Simulation summary

Experimentally, ScCuO2 (R-3m) has an optical gap of 3.88 eV (3-layer polytype, powder, UV-vis absorption spectra).
Q: What does GGA-PBE give for 3R-ScCuO₂?
A: The computed bandgap is 2.23 eV.

Task: estimate the r²SCAN result for WMoIrCu (space group Pmm2).
Answer: formation enthalpy -0.02 eV/atom

Q: What does PBE0 give for Ga2SbP (space group P-4m2) (remark: doubtful: it includes the strain energy of another functional's geometry)?
A: The E_mix (ref. GaSb and GaP, both F-43m) is 74.88 meV/atom.

Task: estimate the PET-OMAD-S (machine-learned potential) result for YNi₂Si₂ (space group I4/mmm) (remark: without LO-TO splitting).
Answer: maximum zone-center phonon frequency (no LO-TO splitting) 382 cm⁻¹

Q: What does HSE06@PBE give for HfSiC₂ (space group R3m) (-1% uniaxial strain along [0001])?
A: The computed bandgap is 2.11 eV.

Measurements on FeAs2 (Pnnm) at ambient pressure find a band gap of 0.22 eV.
Task: estimate the HSE result for iron diarsenide (space group Pnnm) (at 20 GPa).
Answer: computed bandgap 1.26 eV

Q: What does LDA give for ε-hafnium dihydride (-0.8% biaxial strain in the (001) plane)?
A: The D(E) averaged from about 0.2 eV below to about 0.2 eV above E_F is 0.180 states/eV per atom, the average Fermi velocity is 4.789 10⁵ m/s, the Drude ħω_p (rms average over x, y and z) is 4.044 eV, the bare in-plane plasma frequency ω_p,ab is 3.990 eV, the ω_p ∥ c is 4.150 eV and the (ρλ)_avg over directions is 18.16 10⁻¹⁶ Ω m².

Task: estimate the GGA-PBEsol result for B11 TiAg (space group P4/nmm).
Answer: bulk resistivity at room temperature 11.3 μΩ-cm